Computed values

When the (001) surface of Pd8AuSn2 (Immm) (6.0 Å film) is calculated with hybrid DFT (HSE06), the E_vac − E_F is 4.92 eV. We ran hybrid DFT (HSE06) on Ga6PSb4As (C2) and found that its formation energy from the elements is -0.30 eV/atom. When the (010) surface of Bi2InS4I (C2/m, monoclinic) (5.9-Å-thick slab) is calculated with hybrid DFT (HSE06), the calculated minimum direct energy gap is 1.994 eV. We ran PET-MAD-S 1.6 (machine-learned potential) on InP (P42/mnm) and found that its average volume per atom is 27.1 Å3/atom. Experiment gives InP (F-43m) a volume of 25.41 Å³/atom (diffraction). We ran GFN1-xTB (tight binding) on a neutral vacant Pt site (site 4 of 4) in HfPt4Se9Te (P3m1, trigonal) (supercell of 45 atoms) (remark: doubtful: it relaxed to a cell whose proportions differ from the given one's by over 8%) and found that its N(E) within ~0.4 eV of E_F is 0.546 states/eV per atom. When the (10-10) surface of Mg2Pd3Sb (P-3m1, trigonal) (3.9-Å-thick slab) is calculated with PET-OMat-S (machine-learned potential), the specific surface energy is 0.94 J/m2. We ran hybrid DFT (HSE06) on the (010) surface of MnNi5 (Cmmm, orthorhombic) (15.7-Å-thick slab) (remark: doubtful) and found that its E_vac − E_F is 4.40 eV. When CaPdNi3B (P6/mmm, hexagonal) is calculated with DFT (r2SCAN), the N(E) within ~0.4 eV of E_F is 0.547 states/eV per atom. When Si on the B site (site 2 of 2) in NiB4O7 (Cmcm, orthorhombic) (1/16 substitution) is calculated with BEEF-vdW, the calculated largest energy gap near the Fermi level is 2.545 eV and the calculated energy separation between the highest filled and lowest empty states is 0.000 eV. We ran BEEF-vdW on Pt3Ni4Ge4 (P3m1, trigonal) and found that its N(E) within ~0.4 eV of E_F is 0.465 states/eV per atom. When the (11-20) surface of CsZnAs (P-6m2) (10.6 Å film) is calculated with HISS+SOC, the ionization energy is 3.75 eV. We ran DFT (r2SCAN) on Hf2CrRh (P4/mmm, tetragonal) and found that its unit-cell edge length a is 3.219 angstrom, its length of lattice vector c is 6.524 angstrom, its calculated density is 12.58 g/cc, its average nearest-neighbour interatomic distance is 2.794 angstrom and its closest atom–atom distance is 2.788 angstrom. We ran r2SCAN+rVV10 on the (010) surface of Pb3Zn2S2Te3 (Cm, monoclinic) (6.1-Å-thick slab) and found that its ionization energy is 5.16 eV. When C on the N site (4-fold site) in Ca2VN3 (Cmc2_1, orthorhombic) (1/18 substitution) is calculated with DFT (r2SCAN), the total spin magnetic moment of the cell is 1 μ_B and the max. atomic spin moment m_s is 0.381 μ_B. We ran DFT (r2SCAN) on BaTiP2O8 (P-3) and found that its average volume per atom is 13.5 Å3/atom. When a neutral Ru vacancy in BaRuIn3 (Pm-3m) (40-atom cell) is calculated with r2SCAN+SOC, the N(E) within ~0.4 eV of E_F is 0.484 states/eV per atom.